Task: estimate the optB88-vdW result for InBNSb (Cm, no. 8).
Answer: density of states within about 0.2 eV of the Fermi energy 0.352 states/eV per atom and average electron speed at the Fermi level 6.458 10⁵ m/s

Task: estimate the PBE+D3(BJ) result for Sb₂Te₃ (R3̄m, no. 166).
Answer: c44 38.85 GPa and Voigt-Reuss-Hill Poisson ratio ν_VRH 0.232

Q: What does GGA-PBE give for MnGa4 (Im-3m)?
A: The maximum local spin moment is 1.213 μ_B.
In the lab, MnGa4 (Im-3m) shows an ordered moment of 0.8 μB (for Mn, at 1.5 K, by neutron powder diffraction, on a polycrystal).

Q: What does HSE06@PBE give for a sheet of GaSe (+1% uniaxial strain along a shortest lattice vector, other dimensions held)?
A: The computed minimum direct band gap is 2.561 eV.

Task: estimate the GGA-PBE result for Ir5Sn7 (I4mm) (+1.5% uniaxial strain along [001]).
Answer: a 8.633 Å, lattice parameter c 6.654 Å, density 12.00 g/cc, average nearest-neighbor distance 2.677 Å, minimum first-shell coordination distance d_min of Sn 2.629 Å and longest Sn–X distance (X = first-shell neighbor) 3.327 Å

Task: estimate the GGA-PBE result for CsPbCl₃ (I4/mcm, no. 140).
Answer: computed minimum direct band gap 2.390 eV

Task: estimate the rigid-ion Morse (force field) result for Sr2ZrTiO6 (I4/m) (-0.5% uniaxial strain along [001]).
Answer: volume per atom 13 Å³ per atom

Task: estimate the DFT-LDA result for zinc-blende SiGe (-0.5% (001) biaxial strain).
Answer: energy relative to the unstrained structure 0.511 meV per atom and average in-plane stress (σ_xx + σ_yy)/2 (tensile > 0) -0.795 GPa

Task: estimate the GGA-PBEsol result for Ga₃AlN₄ (P3m1, no. 156) (+3% (0001) biaxial strain).
Answer: (0001) out-of-plane strain -1.514 %

Task: estimate the PET-OMAD-S+D3(BJ) (machine-learned potential) result for CrO₃ (Ama2, no. 40) (uniaxial strain ε = -0.75% along [001]).
Answer: volume per atom 14 Å³ per atom
Measurements on unstrained CrO3 (Ama2) find a volume of 14.71 Å³/atom (diffraction).

Q: What does GGA-PBEsol give for cubic PrO₂ (12 GPa)?
A: The lowest optical phonon frequency at Γ (imaginary shown as negative) is 334.8 1/cm.

Q: What does MACE-MPA-0 (machine-learned potential) give for Sn₂SiC (Cm, no. 8)?
A: The E_form is 0.3 eV/atom.

Task: estimate the r2SCAN meta-GGA result for wurtzite BP (P6₃mc, no. 186) (remark: doubtful: it includes the strain energy of another functional's geometry).
Answer: E_form -0.5 eV/atom
Measurements on BP (F-43m) find a formation enthalpy of -115 kJ/mol (give or take 0.024, from β-rhombohedral boron and white phosphorus, at 298 K, by fluorine combustion calorimetry).

Q: What does PET-OMat-S (machine-learned potential) give for RbBi2 (Fd-3m) (+2% biaxial strain in the (001) plane)?
A: The volume per atom is 39 Å³ per atom.

Task: estimate the r2SCAN meta-GGA result for LaMnO3 (Pnma) (-0.8% biaxial strain in the (001) plane).
Answer: net magnetic moment μ 0.8 μB/atom

Task: estimate the r2SCAN meta-GGA result for Ga2AsCl (Pmn21) (+2% biaxial strain in the (001) plane).
Answer: volume per atom 27 Å³ per atom

Q: What does MACE-MPA-0 (machine-learned potential) give for InAl₃O₆ (R3, no. 146) (-1% (0001) biaxial strain)?
A: The volume per atom is 10 Å³ per atom.

Task: estimate the GGA-PBE result for a nanosheet of NbSe₂ (under an in-plane biaxial strain of +1.2%) (remark: without LO-TO splitting).
Answer: highest Γ-point phonon frequency 277 1/cm

Q: What does r2SCAN+rVV10 give for Pd₆GeSi₂ (P6̄2m, no. 189) (+2% (0001) biaxial strain)?
A: The density of states within about 0.2 eV of the Fermi energy is 0.199 states/eV per atom.

Task: estimate the GFN1-xTB (tight binding) result for a nanosheet of WMoS₄ (uniaxial strain of +2% in the sheet plane, transverse to the shortest primitive vector) (remark: without LO-TO splitting).
Answer: highest Γ-point phonon frequency 428 1/cm

Q: What does GGA-PBE give for ZnSiN₂ (R3m, no. 160) (remark: without LO-TO splitting)?
A: The highest Γ-point phonon frequency is 985 1/cm.

Q: What does LAK give for HfV₅CN₅ (P3m1, no. 156)?
A: The density of states within about 0.4 eV of the Fermi energy is 0.650 states/eV per atom.

Q: What does r2SCAN meta-GGA give for Pt₄GeSi₃ (R3m, no. 160)?
A: The volume per atom is 15 Å³ per atom.

Task: estimate the SevenNet-0 (machine-learned potential) result for InFeO₃ (R3̄, no. 148).
Answer: bulk modulus 168 GPa